TiMoTe$_2$Se$_2$, two-dimensional crystal by MACE-MPA-0 (machine-learned potential) -> formation energy -0.65 eV atom⁻¹
ordered Sb₂Se₀.₅S₀.₅Te₂ (space group P1, no. 1), As substituting for Te (site 1 of 4), substitution level 1/12 by DFT (PBE) -> substitutional energy 0.63 eV
(110)-oriented zinc-blende gallium antimonide surface, 17.1 Å film by WC -> electron affinity χ 4.05 eV; vs experiment: electron affinity 4.06 eV (single crystal, (110) face, photoelectric threshold minus gap)
Co2ZnGe (space group Fm-3m), (110) surface, 8.0 Å film by DFT (PBE) -> DOS near E$_F$ (about ±0.2 eV) 0.800 states/eV per atom
(110)-oriented Ti$_2$CN surface (space group P4/mmm, #123), 6.4 Å film by DFT (PBE) -> vacuum work function 3.49 eV
AlF$_3$ (aluminum trifluoride) (space group Pm$\bar{3}$m, #221) by r2SCAN+D3(BJ) -> calculated largest E$_g$ near the Fermi energy 8.669 eV, calculated HOMO-LUMO gap 8.669 eV; vs experiment: AlF3 (R-3c): band gap 11.0 eV (approximate value)
YScInN$_3$, slab cut parallel to the (110) plane, about 10 Å thick by DFT (PBE) -> ionization energy 3.71 eV
BiVSe4 (space group P2/m), sheet, 2 layers by PBE+D3(BJ) -> calculated VBM–CBM gap 0.00 eV
BiTeCl (bismuth telluride chloride) (space group P6$_3$mc, #186), S-on-Cl substitution (S$_\text{Cl}$), 1 in 8 by PBE+D3(BJ) (remark: doubtful: the moment doesn't fit the electron count, so bands are partly filled on this k-mesh) -> total spin moment m$_s$ of the cell 0.890 μB, largest on-site spin moment 0.184 μB
(11$\bar{2}$0)-oriented ordered Cd$_{0.5}$Hg$_{0.5}$S surface (space group P3m1, #156), 4.2 Å film by PBE+D3(BJ) -> electron affinity χ 3.84 eV
Nb$_2$CN (space group Imm2, #44) by PET-OMAD-S (machine-learned potential) -> mean atomic volume 10.7 Å3/atom
CdZnW$_2$O$_8$ (space group P2, #3), neutral O-site vacancy (V$_\text{O}$) (site 2 of 4), 24-atom cell by DFT (PBE) -> mean radial displacement of the defect's first coordination shell (positive outward) -0.232 Å, largest displacement of a host atom 0.906 Å
KH$_2$OBr$_2$Cl (space group Pc, #7) by HSE06@PBE -> calculated VBM–CBM gap 3.50 eV
(110)-oriented cubic rubidium selenide surface, 5.7 Å film by MACE-MPA-0 (machine-learned potential) -> specific surface energy 0.18 J m-2
(100)-oriented HfSiO surface (space group P4/nmm, #129), 8.2 Å film by rev-vdW-DF2 -> vacuum work function 4.50 eV
M'-LuTaO4 (space group P2/c) by HSE06@PBE -> calculated VBM–CBM gap 6.00 eV
LiMg2Mn3O8 (space group R3m) by DFT (PBE) -> magnetic moment per atom 0.57 μ_B/atom
Ni$_3$CuAl$_4$ (space group R$\bar{3}$m, #166), Ga-on-Al substitution (Ga$_\text{Al}$) (14-fold site), 6.25% Ga by DFT (PBEsol) -> DOS near E$_F$ (about ±0.4 eV) 0.325 states/eV per atom
(101)-oriented Zr$_2$Ir surface (space group I4/mcm, #140), 6.4 Å film by r2SCAN meta-GGA -> vacuum work function 3.83 eV
Na$_4$MoWO$_8$ (space group F$\bar{4}$3m, #216) by DFT (PBE) (remark: doubtful) -> CBM effective mass 7.11 mₑ
MgCdZnO$_3$ (space group Imm2, #44), Cu-on-Cd substitution (Cu$_\text{Cd}$), 1 in 5 by PBE+D3(BJ) (remark: doubtful: it includes the strain energy of another functional's geometry) -> substitutional energy 1.33 eV
(001)-oriented body-centered cubic tantalum metal surface, 16.6 Å film by DFT (PBEsol) -> vacuum work function 3.89 eV; vs experiment: work function 4.15 eV (single crystal, (001) face)
Bi$_3$SbSe$_2$Te$_4$ (space group Cm, #8), neutral Se-site vacancy (V$_\text{Se}$) (site 1 of 2), 30-atom cell by r2SCAN+D4 -> calculated largest E$_g$ near the Fermi energy 0.297 eV, calculated HOMO-LUMO gap 0.297 eV
La$_3$ZnO$_4$ (space group P$\bar{4}$3m, #215) by MACE-MPA-0 (machine-learned potential) (remark: doubtful: the cell and its end members may not have kept one structure) -> E$_{mix}$ (ref. ZnO and LaO, both F$\bar{4}$3m) -100.2 meV per atom
Y$_2$PBr$_3$ (space group P4/mmm, #123) by DFT (PBEsol) -> calculated VBM–CBM gap 0.00 eV
GeO$_2$ (germanium oxide), slab cut parallel to the (100) plane, about 11 Å thick, with Te for the outermost O by DFT (PBEsol) -> DOS near E$_F$ (about ±0.2 eV) 0.217 states/eV per atom
(11$\bar{2}$0)-oriented Cd$_2$PI surface (space group P3m1, #156), 4.3 Å film by DFT (PBEsol) -> specific surface energy 0.21 J m-2
AuBr (space group Fddd), S substituting for Br, under +2% of biaxial strain in the (110) plane, 25% S by DFT (PBE) -> a 9.254 Å, b 10.14 Å, lattice parameter c 10.73 Å, mean dopant-site bond length (CN = 2) 2.245 Å, relative change in volume per atom -2.846 %
Mg3Au (space group P63/mmc), (0001) surface, 17.1 Å film by DFT (PBE) -> specific surface energy 0.88 J m-2
ordered Hf$_{0.5}$Ti$_{0.5}$Si (space group Pmc2$_1$, #26), Ta-on-Ti substitution (Ta$_\text{Ti}$), 12.5% Ta by DFT-LDA (remark: doubtful: the average over energy may be far from the value at the Fermi level itself, and can even change the other way) -> DOS near E$_F$ (about ±0.4 eV) 0.367 states/eV per atom
spinel Sn3N4 (space group Fd-3m) by DFT (PBE) -> a 9.136 Å; vs experiment: a = 9.037 Å (powder, neutron diffraction)
(11$\bar{2}$0)-oriented WC-type molybdenum phosphide surface, 11.2 Å film by PET-OMat-S (machine-learned potential) -> specific surface energy 2.29 J m-2